Computed values

Ba6SbB3S12 (P2_1/c, No. 14) / HSEsol / volume 25 Å³/atom; vs experiment: volume 25.59 Å³/atom (293 K, diffraction)
strontiofluorite (strontium fluoride) / RPBE / volume 18 Å³/atom; vs experiment: volume 15.54 Å³/atom (diffraction)
zircon-type LuPO4 (I41/amd) / DFT-r2SCAN / volume 12 Å³/atom; vs experiment: volume 11.40 Å³/atom (diffraction)
zinc-blende AlP (F-43m) / vdW-DF3-opt2 / volume 21 Å³/atom
La4InSbS9 (P4_12_12, No. 92) / r²SCAN+D3 / volume 25 Å³/atom; vs experiment: volume 24.90 Å³/atom (293 K, diffraction)
Rb4Ge(P2S6)2 (C2/c, No. 15) / B3LYP / volume 33 Å³/atom; vs experiment: volume 27.35 Å³/atom (293 K, diffraction)
orthorhombic barium disilicate / r²SCAN0 / volume 15 Å³/atom; vs experiment: volume 15.05 Å³/atom (diffraction)
NaInSe2 (R-3m, No. 166) / PBE0 / volume 24 Å³/atom; vs experiment: volume 23.79 Å³/atom (diffraction)